DFT results

Q: What does HSEsol give for wurtzite boron nitride?
A: The theoretical energy band gap is 6.4 eV.
Experiment gives BN (hexagonal (α-BN), P63/mmc) a band gap of 6.0 eV (approximate).

Q: What does GW (G0W0@PBE) give for rutile titanium dioxide ((100) in-plane biaxial strain of +1.5%)?
A: The theoretical energy band gap is 3.0 eV.
In experiments on unstrained TiO2 (rutile, P42/mnm), the band gap is 3.0 eV.

Task: estimate the PBEsol result for AuGe2Rh (Pmn21, orthorhombic).
Answer: theoretical energy band gap 0.0 eV

Q: What does HSE06@PBE give for BaIPSr (R3m, rhombohedral)?
A: The theoretical energy band gap is 2.1 eV.

Task: estimate the LDA result for a 2D sheet of BiGeSbTe4.
Answer: theoretical energy band gap 0.4 eV

Task: estimate the HSE06@PBE result for ordered Sn0.25Ge0.75Se (Pm, monoclinic).
Answer: theoretical energy band gap 1.1 eV

Q: What does PBEsol give for Ba3HfO9Zr2 (P4/mmm, tetragonal)?
A: The theoretical energy band gap is 3.2 eV.

Task: estimate the HSE06 result for AlGaInO6Sc (Cm, monoclinic) (under an applied pressure of 7.5 GPa).
Answer: theoretical energy band gap 4.6 eV

Q: What does HSE06 give for ScAl4BN6 (P3m1)?
A: The theoretical energy band gap is 3.6 eV.

Task: estimate the PBE result for YSc2N3 (C2/m) (+1% biaxial strain in the (100) plane) (remark: doubtful: the gap is so narrow that the bands may be crossed or inverted).
Answer: theoretical energy band gap 0.0 eV

Q: What does GW (G0W0@PBE) give for calcium titanate (CaTiO3) (Amm2, orthorhombic)?
A: The theoretical energy band gap is 4.0 eV.
In experiments on CaTiO3 (orthorhombic perovskite, Pnma), the band gap is 3.5 eV.

Task: estimate the HSE06@PBE result for rocksalt rubidium iodide (Fm-3m, cubic).
Answer: theoretical energy band gap 4.8 eV
Experiment gives it a band gap of 6.2 eV (at an uncertain temperature).

Q: What does PBE give for ordered Hf0.25Zr0.25Ti0.5N (Pmm2, orthorhombic)?
A: The theoretical energy band gap is 0.0 eV.

Task: estimate the PBE+D3(BJ) result for ordered Mg0.5Hg0.5Se0.75Te0.25 (P3m1, trigonal) (remark: doubtful: the gap is so narrow that the bands may be crossed or inverted).
Answer: theoretical energy band gap 0.1 eV

Q: What does SCAN give for ordered GaP0.5As0.5 (P3m1, trigonal)?
A: The theoretical energy band gap is 1.2 eV.
Experiment gives GaP0.5As0.5 (alloy, F-43m) a band gap of 2.0 eV (300 K).

Task: estimate the HSE06@PBE result for Br2GeP2Zn2 (C2, monoclinic) (keeping the Zn2GeP2I2 lattice).
Answer: theoretical energy band gap 1.7 eV

Q: What does HSE06@PBE give for ordered YIn0.5Ga1.5N3 (P31m, trigonal) (-3% (0001) biaxial strain, out-of-plane dimension fixed)?
A: The theoretical energy band gap is 2.3 eV.

Task: estimate the PBE result for ordered Ta0.5Nb0.5P (Cm, monoclinic) ((010) in-plane biaxial strain of -0.8%).
Answer: theoretical energy band gap 0.0 eV

Task: estimate the rev-vdW-DF2 result for CuMgS2 (P4mm, tetragonal).
Answer: theoretical energy band gap 0.0 eV

Task: estimate the LDA result for Hf4Nb3 (Imm2).
Answer: theoretical energy band gap 0.0 eV

Q: What does HSE06@PBE give for BiCl8Ta (P2, monoclinic)?
A: The theoretical energy band gap is 3.5 eV.

Task: estimate the PBEsol result for N2TaW (P-6, hexagonal) (keeping the TaNbN2 lattice).
Answer: theoretical energy band gap 0.0 eV

Task: estimate the PBE result for CoNiPt2Si4 (Pm, monoclinic) ((001) in-plane biaxial strain of +3%).
Answer: theoretical energy band gap 0.0 eV

Task: estimate the PBE result for ordered Rb0.5Li0.5TaO3 (Amm2, orthorhombic) ((001) in-plane biaxial strain of -3%).
Answer: theoretical energy band gap 2.7 eV